First-principles data

[DFT-PBE] ordered Cd₀.₅Zn₀.₅O (P3m1), +1.5% biaxial strain in the (0001) plane (remark: without LO-TO splitting): highest-frequency Γ mode without LO–TO splitting = 495 cm-1
[DFT-PBE] hexagonal LaCl₃, +2.4% biaxial strain in the (0001) plane (remark: without LO-TO splitting): highest-frequency Γ mode without LO–TO splitting = 234 cm-1; vs measured: unstrained LaCl3 (P63/m): highest zone-centre phonon 217 cm⁻¹ (Raman scattering)
[DFT-PBEsol] LuGaO₃ (P3m1) (remark: without LO-TO splitting): highest-frequency Γ mode without LO–TO splitting = 683 cm-1
[PET-OMat-S (machine-learned potential)] HfZrVN3 (P3m1) (remark: without LO-TO splitting): highest-frequency Γ mode without LO–TO splitting = 535 cm-1
[DFT-PBE] Ba₂TiTaO₆ (P4/mmm), +1.12% shear strain between [100] and [001] (remark: without LO-TO splitting): highest-frequency Γ mode without LO–TO splitting = 584 cm-1
[PET-OMat-S+D3(BJ) (machine-learned potential)] ordered In₀.₅Ga₀.₅S (R3m) (remark: without LO-TO splitting): highest-frequency Γ mode without LO–TO splitting = 320 cm-1
[DFT-PBEsol] In₂CS (P3m1) (remark: without LO-TO splitting): highest-frequency Γ mode without LO–TO splitting = 530 cm-1
[PET-MAD-S 1.6 (machine-learned potential)] In₃PSb₂ (I4̄m2) (remark: without LO-TO splitting): highest-frequency Γ mode without LO–TO splitting = 275 cm-1